First-principles data

rSCAN predicts that β-cristobalite SiO2 (I-42d) (+2% biaxial strain in the (001) plane, other dimensions held) has a computed minimum direct band gap of 6.400 eV. Measurements on unstrained SiO2 (P42/mnm) find an optical gap of 8.75 eV (single crystal, 290 K, optical absorption threshold).

DFT (LDA) predicts that ZnBr2 (No. 166) has a computed minimum direct band gap of 3.083 eV.

HSEsol gives In4P3Bi (No. 121) a computed minimum direct band gap of 0.412 eV.

PBE0 predicts that In3BN4 (R-3m) has a computed minimum direct band gap of 2.123 eV.

HSE06@PBE gives zinc-blende ZnS (No. 216) (-1% uniaxial strain along [111]) a computed minimum direct band gap of 3.374 eV. Experimentally, unstrained ZnS (cubic, F-43m) has a band gap of 3.8 eV (single crystal).

DFT (LDA) predicts that calcite-type ScBO3 (at 4.5 GPa) has a computed minimum direct band gap of 4.273 eV.

GFN1-xTB (tight binding) gives Cu2HgI4 (No. 111) a computed minimum direct band gap of 2.672 eV. Experiment gives Cu2HgI4 (I-42m) a band gap of 1.96 eV (film, optical measurement).

DFT-PBE predicts that K2S (No. 225) has a computed minimum direct band gap of 2.499 eV.

DFT-PBEsol predicts that rock-salt LiCl (-1.5% biaxial strain in the (110) plane) has a computed minimum direct band gap of 6.410 eV. In experiments on unstrained LiCl (Fm-3m), the band gap is 9.4 eV.

HSE06@PBE predicts that YGaN2 (No. 115) (+1.5% biaxial strain in the (110) plane, other dimensions held) has a computed minimum direct band gap of 2.799 eV.

HSE06@PBE predicts that zinc-blende ZnTe (+1.6% biaxial strain in the (001) plane, other dimensions held) has a computed minimum direct band gap of 2.014 eV. Measurements on unstrained ZnTe (cubic, F-43m) find a band gap of 2.26 eV (300 K).

DFT-HSE06 predicts that w-BN (P63mc) (+0.75% shear strain between [11-20] and [0001]) has a computed minimum direct band gap of 9.961 eV. In experiments on BN (hexagonal (layered), P63/mmc), the smallest direct gap is 6.42 eV (film, 300 K, photocurrent excitation spectroscopy).

DFT-PBE predicts that InAlN2 (No. 156) has a computed minimum direct band gap of 0.967 eV. When Al0.5In0.5N (alloy, wurtzite, P63mc) is measured, the optical gap is 2.56 eV (film, sputtered on sapphire, degenerate n-type 10^20-10^21 cm-3, Burstein-Moss shifted).

HSE06@PBE predicts that In2AlSb3 (No. 44) has a computed minimum direct band gap of 0.854 eV.

HSEsol gives half-Heusler ScAuSn (F-43m) (at 1 GPa) a computed minimum direct band gap of 1.830 eV.

GW (G₀W₀@PBE) gives rock-salt CsF (No. 225) (at 6 GPa) a computed minimum direct band gap of 8.160 eV.